When AlGa₂InSb₄ (Amm2, No. 38) (-3% biaxial strain in the (100) plane, other dimensions held) is calculated with r²SCAN (remark: without LO-TO splitting), the highest-frequency Γ mode without LO–TO splitting is 337 cm⁻¹. We ran DFT-LDA on B₂NP (P4̄m2, No. 115) (at 2 GPa) (remark: without LO-TO splitting) and found that its highest-frequency Γ mode without LO–TO splitting is 936 cm⁻¹. When LaHCl2 (R3m) is calculated with DFT-LDA, the m_e* is 3.20 mₑ. We ran HSE on ZnAg₂Sc₃ (P4/mmm, No. 123) (remark: without LO-TO splitting) and found that its highest-frequency Γ mode without LO–TO splitting is 200 cm⁻¹. We ran GGA-PBEsol on ZnAgCuGeS₄ (I4̄, No. 82) and found that its m_e* is 0.09 mₑ. When AgY₂Li (P4/mmm, No. 123) is calculated with PET-MAD-S 1.6 (machine-learned potential), the modulus of rigidity (Hill average) is 21.55 GPa, the aggregate Young's modulus Y (VRH) is 55.38 GPa, the C11 is 66.46 GPa, the C12 is 33.62 GPa, the C13 is 31.22 GPa and the C33 is 62.13 GPa. We ran r2SCAN+SOC on Ir₂Y₂Mg (Immm, No. 71) (at 1.5 GPa) and found that its mean atomic volume is 20.6 Å³ per atom. When GaB₄P₄Sb (I4̄, No. 82) is calculated with MS0, the m_e* is 0.32 mₑ. We ran r²SCAN on Ag₂NaLiI₄ (I4̄2m, No. 121) and found that its density is 4.258 g/cm^3, its mean distance to the closest neighbouring atom is 2.824 Å, its lattice constant a is 6.730 Å, its c-axis lattice parameter is 12.97 Å, its average distance from Ag to its 4 nearest neighbors is 2.861 Å and its average distance from Na to its 4 nearest neighbors is 3.045 Å. We ran r2SCAN-L on AlBNP (Pmm2, No. 25) (-2% biaxial strain in the (010) plane) and found that its mean atomic volume is 10.9 Å³ per atom. We ran r²SCAN on CuTiZr (I4mm, No. 107) and found that its density is 6.516 g/cm^3, its mean distance to the closest neighbouring atom is 2.724 Å, its lattice constant a is 3.075 Å, its c-axis lattice parameter is 10.93 Å and its ⟨d_NN⟩ (Cu site, 12-fold coordination) is 2.875 Å. We ran HSE on CuSrH₄ (I4/mcm, No. 140) (remark: without LO-TO splitting) and found that its highest-frequency Γ mode without LO–TO splitting is 1545 cm⁻¹. When Al5Sb3Se3 (Pmm2) is calculated with PBE0, the mean atomic volume is 28.4 Å³ per atom. We ran HISS on K2TeBr4I2 (I4/m) (on the lattice of Rb2TeBr4I2) and found that its theoretical band gap is 2.71 eV. When KCsH₂ (R3m, No. 160) is calculated with PBEsol+D4, the ε_s is 7.9. When Ba2ZrPbO6 (I4/m) is calculated with GGA-PBEsol, the ε_s is 32.1. We ran DFT-LDA on Al₄N₃P (P3m1, No. 156) (at 6 GPa) and found that its mean atomic volume is 11.8 Å³ per atom. We ran MS-PBEl on WSnBaO₆ (P312, No. 149) (remark: doubtful) and found that its direction-averaged hole mass m_h (harmonic mean) is 2.219 mₑ. We ran r²SCAN on TiPtSi (F-43m) (at 4 GPa) (remark: without LO-TO splitting) and found that its highest-frequency Γ mode without LO–TO splitting is 307 cm⁻¹. We ran r²SCAN on CrTa₃ (Immm, No. 71) and found that its mean atomic volume is 16.4 Å³ per atom. When TaSi3C4 (P3m1) is calculated with r2SCAN+SOC, the electronic density of states near the Fermi level (within about 0.2 eV) is 0.279 states/eV per atom. We ran BEEF-vdW on L10 PtCo (+2.4% uniaxial strain along [110], other dimensions held) and found that its electronic density of states near the Fermi level (within about 0.2 eV) is 1.189 states/eV per atom, its avg. Fermi velocity v_F is 3.527 10⁵ m/s, its spin polarization near the Fermi level is -68.01 %, its maximum atom-resolved spin moment is 1.970 Bohr magnetons, its strain energy E_s is 6.769 meV per atom and its applied uniaxial stress (σ > 0 for tension) is 6.472 GPa. As measured, PtCo (P4/mmm) has an ordered moment of 1.7 μB (for Co, on a powder). When Al₄NPAs₂ (P4̄2m, No. 111) is calculated with PET-MAD-S 1.6 (machine-learned potential), the frequency of the lowest Γ-point optical mode (negative values denote imaginary frequencies) is 122.3 cm⁻¹. We ran PET-OMAD-S (machine-learned potential) on 4H hexagonal silver (-2% biaxial strain in the (0001) plane) and found that its strain energy E_s is 9.595 meV per atom and its ⟨σ_∥⟩ (tension positive) is -4.815 GPa. When 2H-SiC (P63mc) (+2.4% biaxial strain in the (11-20) plane, other dimensions held) is calculated with r²SCAN (remark: without LO-TO splitting), the highest-frequency Γ mode without LO–TO splitting is 795 cm⁻¹. In experiments on unstrained SiC (3C (zinc blende), F-43m), the highest zone-centre phonon is 797.5 cm⁻¹ (292 K, FTIR reflectance). We ran rVV10 on PNO₂F₆ (Cmmm, No. 65) and found that its bulk elastic modulus is 23 GPa. We ran DFT-LDA on γ-gallium selenide (remark: without LO-TO splitting) and found that its highest-frequency Γ mode without LO–TO splitting is 309 cm⁻¹. Measurements on it find a highest zone-centre phonon of 307.4 cm⁻¹ (γ, single crystal, 298 K, A1 mode, Raman scattering). We ran r²SCAN on CuCd₃ (Pmm2, No. 25) (on the lattice of Ag3Cu) and found that its e-ph coupling constant is 0.220 and its mean free path of electrons at 300 K is 28.50 nm. We ran vdW-DF-C09 on Sr2LaRu3O9 (P-3m1) and found that its net magnetization is 0.27 μ_B/atom. When EuOH (R3̄m, No. 166) (-3% biaxial strain in the (0001) plane) is calculated with PET-OMat-S (machine-learned potential), the mean atomic volume is 13.5 Å³ per atom. When In3Sn2 (P-3m1) is calculated with HSE03, the mean atomic volume is 29.2 Å³ per atom. When PtZnAs (F4̄3m, No. 216) is calculated with AM05, the ΔE_f is -0.32 eV atom⁻¹.